Computed values

formula, symmetry, case, measured, functional, remark, result
CuHf4Rh, P4/mmm, in the unit cell of Hf4RhAu, -, LDA, -, density of states within about 0.2 eV of the Fermi energy 0.578 states/eV per atom
titanium monoselenide, P4/mmm, -, -, GGA-PBEsol, -, density of states within about 0.4 eV of the Fermi energy 0.750 states/eV per atom; polycrystalline shear modulus in the Voigt-Reuss-Hill approximation 105.9 GPa; polycrystalline Young's modulus (Hill) 250.7 GPa; frequency of the highest optical mode at Γ in the computed cell 225.9 cm-1; νH 0.184; vL (polycrystal) 6.392 km/s
AuCl2Cs3, I4/mmm, -, -, GGA-PBEsol, -, "theoretical direct gap Eg,dir 2.543 eV"
ε-indium sulfide, -, -, volume = 21.83 Å³/atom (diffraction), PBEsol+D3, -, V/N 22.1 Å³ per atom
geikielite (magnesium titanate), R-3, -, band gap = 3.7 eV (298 K), PBEsol+DMFT, -, theoretical bandgap energy 4.86 eV
Ir2La2Ni, Immm, (001) in-plane biaxial strain of +4.5%, -, v2-sregTM, -, density of states within about 0.2 eV of the Fermi energy 0.534 states/eV per atom
HfRu2Sn2Zr, P-4m2, -, -, r²SCAN, -, softest optical mode frequency at q = 0 (negative if unstable) 31.37 cm-1
Nb2ReS8Zr, P3m1, -, -, HSE06+D3(BJ), -, V/N 18.6 Å³ per atom
BiO8SbSc2, Cmmm, -, -, GGA-PBEsol, -, hole effective mass (harmonic mean over directions) 1.641 m_e; polycrystalline shear modulus in the Voigt-Reuss-Hill approximation 81.91 GPa; polycrystalline Young's modulus (Hill) 212.1 GPa; νH 0.295; vL (polycrystal) 6.777 km/s; polycrystalline shear wave velocity 3.657 km/s
MgWSe4, P2/c, -, -, TM, -, density of states within about 0.4 eV of the Fermi energy 0.260 states/eV per atom
PbSe2Ta, P-6m2, -, volume = 23.96 Å³/atom (diffraction), PET-MAD-S 1.6 (machine-learned potential), -, V/N 24.8 Å³ per atom
LuNi, Pm-3m, -, -, HISS, -, density of states within about 0.2 eV of the Fermi energy 0.432 states/eV per atom; mean Fermi speed 9.715 10⁵ m/s
fcc palladium, -, (111) in-plane biaxial strain of -1.5%, "unstrained Pd (Fm-3m): band gap = 0 eV (a metal, no gap)", HSE06, -, theoretical bandgap energy 0.00 eV
CCo3Zn, Pm-3m, -, -, RPA@PBEsol, doubtful: it includes the strain energy of another functional's geometry, enthalpy of formation 0.06 eV/atom
Y2PdAg, P4/mmm, "+2% biaxial strain in the (110) plane, other dimensions held", -, r2SCAN+SOC, doubtful, mean Fermi speed 5.106 10⁵ m/s; strain energy 9.442 meV per atom
Al2SeY2, R-3m, -, -, r²SCAN, -, room-temperature resistivity 46.0 micro-ohm cm
YScO3, P63/mmc, -, YScO3 (amorphous): static permittivity = 17 (film), r2SCAN+D3(BJ), -, ε(0) 19.8
As2Be3PRbZn, Pmm2, -, -, GGA-PBEsol, -, V/N 18.0 Å³ per atom
Au3Cd, Pm-3m, -, -, MS-B86bl, -, enthalpy of formation -0.13 eV/atom
α-zirconium, P6_3/mmc, -, volume = 23.28 Å³/atom (diffraction), r²SCAN, -, V/N 23.5 Å³ per atom
CdCl2F2Rb2, I4/mmm, -, -, r²SCAN, -, V/N 23.7 Å³ per atom
barium metaniobate, C2/m, uniaxial [001] strain of -2.4%, -, r²SCAN, -, strain energy 3.955 meV per atom; longitudinal stress in uniaxial tension (+) or compression (−) -3.477 GPa
CdIn4O8Zn, R3m, (0001) in-plane biaxial strain of -0.8%, -, AM05, -, strain energy 1.264 meV per atom; mean in-plane stress σ∥ (positive = tensile) -1.883 GPa
AgF6PtRb, P312, -, -, r²SCAN, -, lattice parameter a 6.013 Å; calculated density 4.806 g/cc; mean NN distance 2.099 Å